First-principles data

V2TaNbC4 (P4/mmm) by DFT-PBEsol => ρ_calc 8.790 g/cm^3, avg. NN distance r_NN 2.142 Å, cell length a 3.052 Å, cell parameter along the c axis 8.594 Å, avg. NN distance at the V site (6 neighbors) 2.155 Å
BeO (No. 136) by DFT-PBEsol => ρ_calc 2.924 g/cm^3, avg. NN distance r_NN 1.614 Å, cell length a 4.601 Å, cell parameter along the c axis 2.684 Å, smallest separation between any beryllium atom and another atom 1.614 Å [observed: density 2.69 g/cm³ (beta, tetragonal), a = 4.75, c = 2.74 Å (β)]
rock-salt YS by DFT-PBEsol => ρ_calc 4.939 g/cm^3, avg. NN distance r_NN 2.729 Å, cell length a 5.459 Å, avg. NN distance at the Y site (6 neighbors) 2.729 Å [observed: density 4.92 g/cm³ (cubic), a = 5.466 Å]
WSiC2 (No. 186) by DFT-r2SCAN => ρ_calc 8.402 g/cm^3, avg. NN distance r_NN 1.932 Å, cell length a 3.099 Å, cell parameter along the c axis 11.21 Å, avg. NN distance at the W site (4 neighbors) 2.056 Å
rock-salt SrS by DFT-PBEsol => ρ_calc 3.719 g/cm^3, avg. NN distance r_NN 2.990 Å, cell length a 5.979 Å, avg. NN distance at the Sr site (6 neighbors) 2.990 Å [observed: density 3.7 g/cm³ (cubic, 288 K), a = 6.02 Å (cubic)]
Al2WHf3C2 (No. 156) by DFT-PBEsol => ρ_calc 10.82 g/cm^3, avg. NN distance r_NN 2.369 Å, cell length a 3.174 Å, cell parameter along the c axis 14.02 Å, avg. NN distance at the Hf site (3 neighbors) 2.228 Å
dolomite-type CdMgC2O6 (R-3) by DFT-PBEsol => ρ_calc 4.139 g/cm^3, avg. NN distance r_NN 1.474 Å, cell length a 4.802 Å, cell parameter along the c axis 15.47 Å, avg. NN distance at the Cd site (6 neighbors) 2.315 Å [observed: a = 4.782, c = 15.697 Å (powder XRD)]
NaTl-type ZnLi (No. 227) by DFT-PBEsol => ρ_calc 4.318 g/cm^3, avg. NN distance r_NN 2.624 Å, cell length a 6.059 Å, mean Zn–neighbor distance (8 nearest neighbors) 2.624 Å [observed: a = 6.22 Å (δ'', cF16)]
B1 MgTe by DFT-PBEsol => ρ_calc 4.898 g/cm^3, avg. NN distance r_NN 2.953 Å, cell length a 5.906 Å, avg. NN distance at the Te site (6 neighbors) 2.953 Å [observed: MgTe (hexagonal, P63mc): density 3.86 g/cm³]
scheelite-type MoPbO4 by DFT-PBEsol => ρ_calc 6.917 g/cm^3, avg. NN distance r_NN 1.915 Å, cell length a 5.429 Å, cell parameter along the c axis 11.96 Å, mean Pb–neighbor distance (8 nearest neighbors) 2.603 Å [observed: density 6.95 g/cm³ (X-ray density), a = 5.41, c = 12.08 Å]
B2AsN (P-4m2) by DFT-PBEsol => ρ_calc 4.863 g/cm^3, avg. NN distance r_NN 1.772 Å, cell length a 2.972 Å, cell parameter along the c axis 4.275 Å, avg. NN distance at the N site (4 neighbors) 1.703 Å
vacancy-ordered double perovskite PtRb2Cl6 by DFT-r2SCAN => ρ_calc 3.873 g/cm^3, avg. NN distance r_NN 2.601 Å, cell length a 9.975 Å, avg. NN distance at the Rb site (12 neighbors) 3.530 Å [observed: density 3.94 g/cm³ (290.65 K), a = 9.88 Å (K2PtCl6 type)]
CsCl (P63/mmc) by DFT-PBEsol => ρ_calc 2.766 g/cm^3, avg. NN distance r_NN 3.370 Å, cell length a 5.837 Å, cell parameter along the c axis 6.851 Å, smallest separation between any cesium atom and another atom 3.370 Å [observed: CsCl (cubic, Pm-3m): density 3.99 g/cm³]
NaCl-type BaS, +1% equibiaxial strain in (001) by DFT-PBEsol => ρ_calc 4.339 g/cm^3, avg. NN distance r_NN 3.161 Å, shortest S nearest-neighbour distance 3.161 Å, longest S bond length in the first coordination shell 3.202 Å, perpendicular strain ε_⊥ along the (001) normal -0.315 % [observed: unstrained BaS (Fm-3m): density 4200 kg/m³ (298 K)]
NaAgBr2 (P4/mmm) by DFT-PBEsol => ρ_calc 5.037 g/cm^3, avg. NN distance r_NN 2.881 Å, mean Ag–neighbor distance (6 nearest neighbors) 2.883 Å, mean Na–neighbor distance (6 nearest neighbors) 2.883 Å
AlScYN3 (No. 156) by DFT-PBEsol => ρ_calc 4.992 g/cm^3, avg. NN distance r_NN 2.210 Å, cell length a 3.180 Å, cell parameter along the c axis 7.704 Å, avg. NN distance at the Al site (6 neighbors) 2.148 Å
NaCl-type CaSe, +1.2% equibiaxial strain in (001) by DFT-PBEsol => ρ_calc 3.846 g/cm^3, avg. NN distance r_NN 2.920 Å, shortest Ca nearest-neighbour distance 2.920 Å, longest Ca bond length in the first coordination shell 2.966 Å, perpendicular strain ε_⊥ along the (001) normal -0.376 % [observed: unstrained CaSe (B1, Fm-3m): density 3.77 g/cm³]
cubic K3Sb (Fm-3m) by DFT-PBEsol => ρ_calc 2.737 g/cm^3, avg. NN distance r_NN 3.611 Å, cell length a 8.340 Å, avg. NN distance at the K site (8 neighbors) 3.611 Å [observed: density 2.59 g/cm³ (cubic, BiF3 type, X-ray density), a = 8.493 Å (cubic, BiF3 type)]
TaHfCN (No. 123) by DFT-PBEsol => ρ_calc 14.31 g/cm^3, avg. NN distance r_NN 2.231 Å, cell length a 3.156 Å, cell parameter along the c axis 4.491 Å, avg. NN distance at the Ta site (6 neighbors) 2.236 Å
CaKF3 fluoroperovskite (No. 221) by DFT-PBEsol => ρ_calc 2.632 g/cm^3, avg. NN distance r_NN 2.389 Å, cell length a 4.412 Å, avg. NN distance at the Ca site (6 neighbors) 2.206 Å [observed: CaKF3 (Pnma): density 2.67 g/cm³ (single crystal, laser host, lightly Yb-doped)]
Sc2ZrB6 (No. 166) by DFT-PBEsol => ρ_calc 4.568 g/cm^3, avg. NN distance r_NN 2.044 Å, cell length a 5.433 Å, cell parameter along the c axis 10.49 Å, mean Zr–neighbor distance (12 nearest neighbors) 2.518 Å, mean Sc–neighbor distance (12 nearest neighbors) 2.517 Å
CsCl-type InRh (No. 221) by DFT-PBEsol => ρ_calc 11.13 g/cm^3, avg. NN distance r_NN 2.763 Å, cell length a 3.190 Å, avg. NN distance at the Rh site (8 neighbors) 2.763 Å [observed: a = 3.196 Å]
Zn4Te3O (P-43m) by DFT-PBEsol => ρ_calc 5.945 g/cm^3, avg. NN distance r_NN 2.277 Å, cell length a 5.692 Å, mean Te–neighbor distance (4 nearest neighbors) 2.623 Å, mean O–neighbor distance (4 nearest neighbors) 2.069 Å
Li7Mg (P-6m2) by DFT-PBEsol => ρ_calc 0.756 g/cm^3, avg. NN distance r_NN 3.024 Å, cell length a 6.065 Å, cell parameter along the c axis 5.022 Å, mean Mg–neighbor distance (12 nearest neighbors) 3.046 Å, mean Li–neighbor distance (12 nearest neighbors) 3.047 Å
ordered Zr0.5Ti0.5C (No. 123) by DFT-PBEsol => ρ_calc 5.923 g/cm^3, avg. NN distance r_NN 2.246 Å, mean Zr–neighbor distance (6 nearest neighbors) 2.253 Å, mean Ti–neighbor distance (6 nearest neighbors) 2.253 Å
Ru3TaNb2 (No. 123) by DFT-PBEsol => ρ_calc 11.95 g/cm^3, avg. NN distance r_NN 2.698 Å, cell length a 3.029 Å, cell parameter along the c axis 10.15 Å, avg. NN distance at the Nb site (8 neighbors) 2.762 Å
CdZn (Fd-3m) by DFT-PBEsol => ρ_calc 8.179 g/cm^3, avg. NN distance r_NN 2.862 Å, cell length a 6.610 Å, avg. NN distance at the Cd site (8 neighbors) 2.862 Å
TiS2 (No. 60) by DFT-r2SCAN => ρ_calc 3.236 g/cm^3, avg. NN distance r_NN 2.338 Å, cell length a 5.459 Å, b-axis lattice constant 7.005 Å, cell parameter along the c axis 6.011 Å, avg. NN distance at the S site (3 neighbors) 2.432 Å [observed: TiS2 (P-3m1): density 3.22 g/cm³ (293 K)]
MgCd2S2Se (No. 119) by DFT-PBEsol => ρ_calc 4.330 g/cm^3, avg. NN distance r_NN 2.509 Å, cell length a 4.158 Å, cell parameter along the c axis 17.40 Å, avg. NN distance at the Mg site (4 neighbors) 2.456 Å
Ga2ScYN4 (No. 99) by DFT-r2SCAN => ρ_calc 5.905 g/cm^3, avg. NN distance r_NN 2.029 Å, cell length a 3.284 Å, cell parameter along the c axis 8.585 Å, avg. NN distance at the Ga site (6 neighbors) 2.221 Å
CuBa2O2I (No. 166) by DFT-PBEsol => ρ_calc 5.127 g/cm^3, avg. NN distance r_NN 2.348 Å, cell length a 4.291 Å, cell parameter along the c axis 30.29 Å, avg. NN distance at the I site (6 neighbors) 3.591 Å
B6P (R-3m) by DFT-PBEsol => ρ_calc 2.623 g/cm^3, avg. NN distance r_NN 1.762 Å, cell length a 5.971 Å, cell parameter along the c axis 11.79 Å, avg. NN distance at the P site (3 neighbors) 1.909 Å [observed: density 2.6 g/cm³ (rhombohedral), a = 5.984, c = 11.85 Å (rhombohedral)]